Ti$_{4}$PbSb (P$\bar{6}$m2) by SevenNet-l3i5 (machine-learned potential) => lowest zone-centre optic mode frequency (negative when imaginary) -69.73 cm-1
PdFe2Te4 (C2/m), spins parallel by LDA (VWN) => maximum local spin moment 0.951 μ_B
SiO2 (Cc), +4.5% shear strain between [010] and [001] by DD-RSH-CAM => computed lowest direct bandgap 10.87 eV [observed: unstrained SiO2 (P42/mnm): optical gap 8.75 eV (single crystal, 290 K, optical absorption threshold)]
cubic KTaO$_{3}$, starting from the P4mm structure by HSE06 => computed electronic band gap 3.5 eV [observed: band gap 3.57 eV (cubic perovskite, electroreflectance)]
AuSb (P2$_{1}$/m) by GGA-PBEsol => mean bond length between the Sb site and its 7 nearest neighbours 2.986 Å
TlMnOSe (P4/nmm) by BEEF-vdW => density of electronic states g(E) within roughly 0.2 eV on either side of the Fermi level 0.509 states/eV per atom, spin polarization near E$_{F}$ 79.07 %, maximum local spin moment 3.943 μ_B
Fe$_{4}$PtNi$_{5}$ (C2/m) by GGA-PBEsol => density of electronic states g(E) within roughly 0.2 eV on either side of the Fermi level 0.781 states/eV per atom, spin polarization near E$_{F}$ -55.22 %, maximum local spin moment 2.749 μ_B
LaMnGe (P4/nmm), under uniaxial strain of +2% in the [001] direction by BEEF-vdW => magnetic moment 0.6 μ_B/atom
CdZn$_{3}$Se$_{4}$ (I$\bar{4}$2m) by MS-PBEl => formation energy -0.6 eV per atom
Sc$_{3}$Cu$_{2}$Hg (P4/mmm) by r²SCAN => atomic volume 18 A^3/atom
Nb2Rh2AlSb (I-42d) by r²SCAN => atomic volume 19 A^3/atom
C6Cl2N2S4 (P21/c), +1.2% biaxial strain in the (001) plane by r²SCAN+D3(BJ) (remark: doubtful) => harmonic mean of the directional hole effective masses 3.418 m₀
Sr$_{2}$CoO$_{3}$Cl (P4/nmm), NM calculation by HSE06 => atomic volume 15 A^3/atom [observed: Sr2CoO3Cl (P4/nmm): volume 15.57 Å³/atom (diffraction)]
Pb$_{3}$GeO$_{5}$ (P$\bar{4}$3m) by r²SCAN => atomic volume 17 A^3/atom [observed: Pb3GeO5 (P21): volume 16.69 Å³/atom (diffraction)]
In3Ga4AlAs8 (Pm), +2% biaxial strain in the (010) plane by r²SCAN => atomic volume 26 A^3/atom
Sc$_{6}$FeZn$_{5}$ (Immm) by r²SCAN => unit cell dimension a 4.637 Å, lattice parameter b 6.669 Å, lattice parameter c 13.87 Å, ρ 5.053 g/cm3, mean nearest-neighbor separation 2.796 Å
Cs$_{2}$Sb$_{2}$TeSe$_{3}$ (P1) by r²SCAN => atomic volume 43 A^3/atom
V5Pd (P4/mmm), -0.8% biaxial strain in the (001) plane by r²SCAN => density of electronic states g(E) within roughly 0.2 eV on either side of the Fermi level 1.016 states/eV per atom, total energy per atom referenced to zero strain 1.708 meV per atom, average in-plane normal stress (+ tensile, − compressive) -2.405 GPa
MnCoGe (P63/mmc) by v2-sregTM => density of electronic states g(E) within roughly 0.2 eV on either side of the Fermi level 0.686 states/eV per atom, spin polarization near E$_{F}$ -8.43 %, maximum local spin moment 2.692 μ_B [observed: ordered moment 2.4 μB (hexagonal Ni2In-type, for Mn, NMR)]
Pb$_{6}$S$_{5}$ (C2/m) by r²SCAN => density of electronic states g(E) within roughly 0.4 eV on either side of the Fermi level 0.148 states/eV per atom
MgTaCo$_{2}$ (Fm$\bar{3}$m), same cell size and shape as MgZrCo$_{2}$ by r²SCAN => bulk modulus K 129 GPa
YNiAl$_{3}$ (Pnma), +1.5% strain along [010], no Poisson relaxation by LDA => density of electronic states g(E) within roughly 0.4 eV on either side of the Fermi level 0.455 states/eV per atom
TaMnNi$_{5}$Rh (Pmmm), +1.6% strain along [010], no Poisson relaxation by PBEsol+DMFT => largest paramagnetic-state d-shell local moment at long times 3.697 μ_B, max. instantaneous d moment 3.829 μ_B
Sn$_{3}$CuO$_{4}$ (Amm2) by r²SCAN+rVV10 => formation energy -1.2 eV per atom